Computed values

DFT (PBEsol) gives spinel CdCr2O4 [Fd-3m] (spins ferromagnetic) a unit-cell edge length a of 8.589 angstrom, a density ρ of 5.879 g/cm3 and an average nearest-neighbor distance ⟨d<sub>NN</sub>⟩ of 2.017 angstrom. Measurements on CdCr2O4 (H1_1 (spinel type), Fd-3m) find a = 8.6 Å (diffraction). Measurements on CdCr2O4 (spinel, Fd-3m) find a density of 5.89 g/cm³ (X-ray density). DFT (PBEsol) gives monoclinic Sc<sub>4</sub>AlInN<sub>6</sub> [C2/m] (-1% uniaxial deformation along [010]) a cell volume per atom of 11 Å3/atom. DFT (LDA) predicts that stishovite (silicon dioxide) has a cell volume per atom of 8 Å3/atom. In the lab, it shows a volume of 7.75 Å³/atom (diffraction). DFT (r2SCAN) predicts that orthorhombic Rb<sub>2</sub>As<sub>3</sub> [Fmmm] has a cell volume per atom of 36 Å3/atom. DFT (PBEsol) gives hexagonal beryllium [P6<sub>3</sub>/mmc] (-1.6% isotropic strain within the (0001) plane) a unit-cell edge length a of 2.222 angstrom, a c lattice constant of 3.550 angstrom, a density ρ of 1.971 g/cm3, an average nearest-neighbor distance ⟨d<sub>NN</sub>⟩ of 2.190 angstrom, a shortest Be–X distance (X in the first shell) of 2.190 angstrom and a maximum distance from Be to its first-shell neighbors of 2.222 angstrom. Experimentally, unstrained Be (P63/mmc) has a density of 1848 kg/m³ (standard conditions). Experimentally, unstrained Be (hcp, P63/mmc) has a = 2.285, c = 3.581 Å (291 K). DFT (PBEsol) gives RhNi2Ag [P3m1] a cell volume per atom of 13 Å3/atom. PBEsol+D3 gives Cd5S2Se2Te [I-4m2] a computed band gap of 0.6 eV. DFT (PBEsol) predicts that cubic ordered GaSb<sub>0.25</sub>P<sub>0.75</sub> [P-43m] has a ΔH<sub>f</sub> of -0.3 eV/atom. DFT (LDA) gives NaAu5 [P6/mmm] a cell volume per atom of 20 Å3/atom. DFT (r2SCAN) gives monoclinic LaYNb<sub>2</sub>O<sub>8</sub> [P2] (-0.75% isotropic strain within the (100) plane) a strain component in the direction normal to (100) of 0.577 %. rev-vdW-DF2 gives monoclinic ordered GeS<sub>0.25</sub>Se<sub>0.5</sub>Te<sub>0.25</sub> [Pm] (+2% biaxial strain in (001), no Poisson relaxation) an average nearest-neighbor distance ⟨d<sub>NN</sub>⟩ of 2.559 angstrom, a shortest Ge–X distance (X in the first shell) of 2.408 angstrom and a maximum distance from Ge to its first-shell neighbors of 2.828 angstrom. DFT (r2SCAN) gives orthorhombic Pb<sub>2</sub>ZrSnO<sub>6</sub> [Amm2] (+2% biaxial strain in (001), no Poisson relaxation) a computed direct band gap of 2.681 eV. PET-OMAD-S (machine-learned potential) gives HfTi3Si3Ge [Pm] a B<sub>0</sub> of 141 GPa. DFT (PBE) gives trigonal HfZr<sub>2</sub>C<sub>3</sub> [P-3m1] (in the HfTa<sub>2</sub>C<sub>3</sub> lattice) an average nearest-neighbor distance ⟨d<sub>NN</sub>⟩ of 2.261 angstrom and an average of the 6 shortest interatomic distances from the Zr site of 2.271 angstrom. DFT (LDA) gives 2H delafossite copper gallium oxide a cell volume per atom of 11 Å3/atom. In experiments on CuGaO2 (R-3m), the volume is 11.32 Å³/atom (diffraction). HSE03 gives w-aluminum nitride a computed band gap of 5.3 eV. Experiment gives it a band gap of 6.2 eV (2H, direct). DFT (PBEsol) predicts that orthorhombic NbSe<sub>2</sub>F [P2<sub>1</sub>2<sub>1</sub>2<sub>1</sub>] has a cell volume per atom of 24 Å3/atom. HSE03 predicts that a free-standing 2D crystal of BiSbSe<sub>3</sub> (biaxial strain ε<sub>∥</sub> = +1.2%) has a computed band gap of 0.9 eV. DFT (LDA) gives trigonal ordered HfMo<sub>0.5</sub>W<sub>0.5</sub>Fe<sub>4</sub> [P3m1] (remark: doubtful: it includes the strain energy of another functional's geometry) a ΔH<sub>f</sub> of -0.3 eV/atom. DFT (PBE) predicts that rhombohedral Au<sub>5</sub>Sn [R32] has a ΔH<sub>f</sub> of 0.0 eV/atom. Experiment gives it a formation enthalpy of -34.8 kJ/mol (ζ′, hcp). DFT (PBEsol) predicts that rhombohedral InGaCuO<sub>4</sub> [R3m] has a maximum spin magnetic moment on a single atom of 0.627 μ_B, a DOS at the Fermi level of 0.422 states/eV per atom and a DOS spin polarization near E<sub>F</sub> of -96.37 %. DFT (PBEsol) gives orthorhombic VSnS<sub>4</sub> [Cmmm] (pressure: 0.5 GPa) a net magnetic moment μ of 0.2 μ_B/atom. DFT (PBE) gives orthorhombic TaWC<sub>2</sub> [Imma] (remark: doubtful) a N(E) within ~0.4 eV of E<sub>F</sub> of 0.420 states/eV per atom. GW (G₀W₀@PBEsol) predicts that hexagonal GaAl<sub>2</sub>N<sub>3</sub> [P6<sub>3</sub>mc] has a computed band gap of 4.7 eV. As measured, GaAl2N3 (alloy, P63mc) has a band gap of 4.87 eV (film, optical transmittance and reflectance).